Calculated properties

formula & symmetry & system & observed & method & remark & result \\
\hline
Bi2SSe2 & Pnma & (100) surface, 11.5 Å film & - & HSE06 & - & ionization energy 5.79 eV \\
orthorhombic Ga$_5$PAs$_3$Sb & Imm2 & - & - & SCAN+rVV10 & doubtful: it includes the strain energy of another functional's geometry & ΔH$_f$ -0.30 eV atom⁻¹ \\
tetragonal Ni$_2$PdPtSi$_2$ & P4mm & aluminum incorporated on the nickel sublattice, 1 in 8 & - & r2SCAN+rVV10 & - & electronic DOS in a window of about ±0.4 eV centered on the Fermi energy 0.341 states/eV per atom \\
orthorhombic Pd$_3$Rh$_3$Sc$_5$Y & Imm2 & - & - & HSE06 & - & electronic DOS in a window of about ±0.4 eV centered on the Fermi energy 0.462 states/eV per atom; energy of mixing ΔE$_{mix}$ (reference states: Sc$_2$RhPd and Y$_2$RhPd, both in space group Fm-3m) 16.36 meV per atom \\
monoclinic Ga$_2$InAs$_2$Sb & Cm & (010) surface, 8.4 Å film & - & WC & - & ionization energy 4.78 eV \\
Ni$_6$Sc$_2$Si & - & film with its surfaces parallel to the (0001) planes, about 11 Å thick (on the ordered crystal's own axes), with Fe for the outermost Ni & - & PBEsol & - & electronic DOS in a window of about ±0.2 eV centered on the Fermi energy 0.873 states/eV per atom; degree of spin polarisation around E$_F$ -46.05 %; highest spin moment of any atom 2.117 Bohr magnetons \\
rhombohedral NbHf$_4$CN$_4$ & R3m & neutral hafnium monovacancy (site 2 of 4), 30-atom cell, from the pure elements & - & r²SCAN & - & E$_f$ 3.29 eV \\
trigonal Pt$_2$Ge & P31m & sodium incorporated on the germanium sublattice (site 1 of 2), 1 in 9 & - & N12 & doubtful: it includes the strain energy of another functional's geometry & energy of substitution 3.23 eV \\
tetragonal perovskite potassium metaniobate & - & sodium incorporated on the potassium sublattice, 1 in 8 & - & PBEsol & - & energy of substitution 0.30 eV \\
rhombohedral Ca$_4$N$_2$BrI & R-3m & (11-20) surface, 9.3 Å film & - & rev-vdW-DF2 & - & conduction band minimum below the vacuum level 2.66 eV \\
rhombohedral calcium metastannate & R-3 & (11-20) surface, 8.3 Å film & CaSnO3 (Pnma): ionisation energy 8.207 eV (film, 17 nm, in situ UPS) & BLYP & - & ionization energy 5.83 eV \\
cubic K$_4$ICl$_3$ & Pm-3m & - & - & PBEsol & - & ΔH$_f$ -1.85 eV atom⁻¹ \\